Computed values

With r2SCAN, we obtain for La5CaS8 in I-4, tetragonal a volume of 23.8 A^3/atom.
With r2SCAN+U+rVV10, we obtain for MnTl2Br5 in Cm, monoclinic a volume of 32.8 A^3/atom.
With r2SCAN, we obtain for Sn2La5Si2 in Cmce, orthorhombic a volume of 31.0 A^3/atom.
Calculations on GeNF in Cmc2_1, orthorhombic with r2SCAN+rVV10 yield a volume of 12.6 A^3/atom.
Calculations on Al2Au4Ti3 in P-3m1, trigonal with r2SCAN yield a volume of 16.6 A^3/atom.
Calculations on KRb2AsO4 in I-42m, tetragonal with r2SCAN yield a volume of 20.6 A^3/atom.
Calculations on CuPdSrGe2 in I-4m2, tetragonal with r2SCAN yield a volume of 19.2 A^3/atom.
Calculations on Fe8Si2B3 in Pmmn, orthorhombic with r2SCAN yield a volume of 9.9 A^3/atom.
With r2SCAN, we obtain for Rh6WNb in P-6m2, hexagonal a volume of 14.2 A^3/atom.
With r2SCAN, we obtain for Mn6LaAs4 in P-6m2, hexagonal a volume of 17.5 A^3/atom.
With r2SCAN+rVV10, we obtain for ZnMgBa2Sb4 in I-4m2, tetragonal a volume of 30.8 A^3/atom.
With r2SCAN, we obtain for Cu2ZnIrO6 in R3 a volume of 10.1 A^3/atom.
Calculations on C22H28Ag2N4O10S2 in P-1, triclinic with r2SCAN+rVV10 yield a volume of 9.7 A^3/atom.
Calculations on Cs3RbMn2Br9 in P-3m1 with r2SCAN+U+rVV10 yield a volume of 35.8 A^3/atom.
With r2SCAN+U, we obtain for FeErO3 orthoferrite a volume of 11.1 A^3/atom. Experimentally, it has a volume of 11.15 Å³/atom (diffraction).
With r2SCAN, we obtain for Y3As2S in Immm a volume of 23.5 A^3/atom.
Calculations on Mg4ScCa in C2/m, monoclinic with r2SCAN yield a volume of 25.4 A^3/atom.
Calculations on Zn6Mg6Ca in P6/mmm, hexagonal with r2SCAN yield a volume of 18.6 A^3/atom.
Calculations on Mn2Co3Ga in P-3m1 with r2SCAN yield a volume of 11.6 A^3/atom.
Calculations on CuRhSi in P4/nmm, tetragonal with r2SCAN yield a volume of 12.5 A^3/atom.
With r2SCAN, we obtain for IrRhPdS4 in Imma, orthorhombic a volume of 17.5 A^3/atom.
Calculations on Rh4GdB4 in P4_2/nmc, tetragonal with r2SCAN yield a volume of 11.7 A^3/atom.
Calculations on TiPbTlBr6 in P1, triclinic with r2SCAN+U+rVV10 yield a volume of 30.5 A^3/atom.
With r2SCAN, we obtain for Rb2AuHF6 in I4/mmm, tetragonal a volume of 16.1 A^3/atom.